Computed values

Q: What does LDA give for C10H14FeN4O12 in P-1 (at 2 GPa)?
A: The maximum local spin moment is 3.587 Bohr magnetons.

Task: estimate the r²SCAN result for Pu2O2S in P-3m1 (+1.6% uniaxial strain along [0001]).
Answer: maximum local spin moment 4.951 Bohr magnetons, strain energy 1.885 meV atom⁻¹ and uniaxial stress (tension positive) 2.272 GPa

Task: estimate the PBEsol+SOC result for Na3Mn2BiO6 in C2 (+2.25% biaxial strain in the (001) plane).
Answer: maximum local spin moment 3.503 Bohr magnetons and largest magnitude of the atomic orbital moment μL 0.001 Bohr magnetons

Task: estimate the HLE17 result for Cs4IrS4 in C2/m (-1.5% uniaxial strain along [100]) (remark: not the ground state).
Answer: maximum local spin moment 1.436 Bohr magnetons

Q: What does r²SCAN give for TiMnO3 in R3c (-1.6% biaxial strain in the (0001) plane)?
A: The maximum local spin moment is 4.397 Bohr magnetons and the mean in-plane stress (negative in compression) is -5.808 GPa.
In the lab, unstrained TiMnO3 (R3c) shows an ordered moment of 3.9 μB (for Mn, at 2 K, by neutron diffraction).

Task: estimate the TASK result for CuMoO4 in C2/c.
Answer: maximum local spin moment 0.649 Bohr magnetons

Task: estimate the rev-vdW-DF2 result for MnI3 in P63/mcm (spins up-down-up-down).
Answer: maximum local spin moment 3.644 Bohr magnetons, energy difference ΔE with respect to the FM-initialised solution 18.89 meV per Mn atom and DOS near EF (about ±0.4 eV) 0.753 states/eV per atom

Task: estimate the r²SCAN result for Li4CrFe3O8 in P2/m.
Answer: maximum local spin moment 4.109 Bohr magnetons

Q: What does r²SCAN give for Sc2MnTeO8 in Cmmm (spins ferromagnetic)?
A: The maximum local spin moment is 2.872 Bohr magnetons and the median photon energy hν for optical transitions is 6.459 eV.

Task: estimate the HISS result for Ba2UMnS6 in Fm-3m (+0.5% uniaxial strain along [110]).
Answer: maximum local spin moment 4.146 Bohr magnetons

Task: estimate the HSE06 result for NiTa2O6 in Cmmm (remark: not the ground state).
Answer: maximum local spin moment 1.731 Bohr magnetons
Experimentally, NiTa2O6 (P42/mnm) has an ordered moment of 1.6 μB (for Ni, 1.5 K, neutron powder diffraction).

Task: estimate the vdW-DF2 result for C30H15IN9 in P1 (at 2 GPa) (remark: doubtful: the cell isn't fully relaxed).
Answer: maximum local spin moment 0.072 Bohr magnetons

Task: estimate the HSE06 result for Ca2IrBiO6 in P-1 (on the lattice of Sr2IrBiO6).
Answer: maximum local spin moment 1.052 Bohr magnetons

Q: What does optB88-vdW give for TiAgF6 in P-1?
A: The maximum local spin moment is 0.598 Bohr magnetons.

Task: estimate the PBEsol result for Hf8CoPd3 in P4/mmm (remark: doubtful).
Answer: maximum local spin moment 0.395 Bohr magnetons

Q: What does PBEsol+U+D3(BJ) give for Ag2CuF4 in Cmce (+1% biaxial strain in the (001) plane)?
A: The maximum local spin moment is 0.726 Bohr magnetons.

Task: estimate the mBEEF result for CdLa2MnO6 in R-3.
Answer: maximum local spin moment 2.800 Bohr magnetons

Task: estimate the sX-LDA result for Cs2NpI6 in Fm-3m.
Answer: maximum local spin moment 3.610 Bohr magnetons

Q: What does HSE06 give for Co3Al2Se6 in R3?
A: The maximum local spin moment is 2.605 Bohr magnetons.

Task: estimate the HSE06 result for CuZn5O6 in P3m1.
Answer: maximum local spin moment 0.640 Bohr magnetons

Q: What does PBEsol give for CsInVCl6 in P312 (spins up-up-down-down)?
A: The maximum local spin moment is 2.458 Bohr magnetons and the relative energy (FM start = 0) is 0.001 meV per V atom.

Task: estimate the r²SCAN result for CdMoF6 in R-3 (-1.6% biaxial strain in the (0001) plane).
Answer: maximum local spin moment 1.281 Bohr magnetons

Q: What does MS0 give for CoPd7Si2 in I4/mmm?
A: The maximum local spin moment is 2.481 Bohr magnetons.

Q: What does M08-HX give for RbMgCrI6 in P312?
A: The maximum local spin moment is 3.389 Bohr magnetons.